DFT results

| Compound | Space group | Case | Functional | Remark | Result | lab value |
|---|---|---|---|---|---|---|
| aluminum tantalate (AlTaO₄) | - | (001) film, thickness of about 10 Å, with substitution of the outermost O by Te | SCAN | - | calculated bandgap 0.23 eV | - |
| CdGeBr₄Cl₂ | - | sheet | r²SCAN | - | electron effective mass 3.14 m_e | - |
| tetragonal SnCuO₂ | P4mm | sheet, 1 ML | PBE+D3(BJ) | - | avg. NN distance rNN 2.022 Å; thickness t measured between outermost atomic centres 1.558 Å; lattice parameter along the a axis 3.821 Å | - |
| wurtzite magnesium oxide | - | point defect v(O)⁰, 36-atom host supercell, Mg-rich regime | PBEsol+D3 | doubtful: it includes the strain energy of another functional's geometry | defect formation energy 0.85 eV | - |
| 3R-MoSSe | R3m | sheet, 1 layer | GGA-PBE | doubtful | conduction band minimum below the vacuum level 3.50 eV | - |
| α-zirconium | P6₃/mmc | - | revPBE | - | cell volume per atom 23.8 Å^3/atom | volume 23.28 Å³/atom (diffraction) |
| InAlP2 | P-4m2 | neutral P vacancy (next to 4 Al), 32-atom cell, from the pure elements | GGA-PBEsol | - | defect formation energy 4.06 eV | - |
| Li8Ag4BiSb3 | P-43m | - | r²SCAN | - | density 5.969 g/cm3; avg. NN distance rNN 2.856 Å; lattice parameter along the a axis 6.659 Å; average distance from Bi to its 8 nearest neighbors 2.929 Å; average distance from Sb to its 8 nearest neighbors 2.868 Å | - |
| orthorhombic In₄GaSb₅ | Imm2 | (1 0 0) facet, 6.8-Å-thick slab | r²SCAN | - | VBM depth below vacuum 4.76 eV | - |
| Mo2S2SeTe | - | Fe substituting for Mo (next to 3 S, 2 Se and 1 Te) in a sheet, 8.33% Fe | GGA-PBE | doubtful | VBM depth below vacuum 4.20 eV | - |
| orthorhombic MoMn | Cmmm | (1 0 0) facet, 6.2-Å-thick slab | GGA-PBE | - | D(E) averaged from about 0.2 eV below to about 0.2 eV above EF 1.266 states/eV per atom; spin polarisation of the electronic states near the Fermi level -18.93 %; maximum local spin moment 3.609 Bohr magnetons | - |
| orthorhombic W₃GeSi₅ | Fmm2 | (0 1 0) facet, 6.8-Å-thick slab | r2SCAN+SOC | - | calculated bandgap 0.00 eV | - |
| tetragonal tin monophosphide (SnP) | I4mm | (1 0 0) facet, 5.7-Å-thick slab | GGA-PBEsol | - | avg. NN distance rNN 2.583 Å; film thickness measured between the outermost atomic centers 3.713 Å; min. internuclear distance 2.556 Å | - |
| PdNi₃ | - | (110) film, film thickness ~8 Å, {111}-oriented with respect to the parent cubic axes, In in place of the outermost Pd | GGA-PBEsol | - | vacuum work function 4.72 eV | - |
| monoclinic Pt₂GeSi | Pm | - | WC | - | D(E) averaged from about 0.4 eV below to about 0.4 eV above EF 0.271 states/eV per atom | - |
| trigonal Au₃AgIn | P3m1 | (112̄0) facet, 6.9-Å-thick slab | GGA-PBE | - | avg. NN distance rNN 2.783 Å; film thickness measured between the outermost atomic centers 5.014 Å; min. internuclear distance 2.748 Å | - |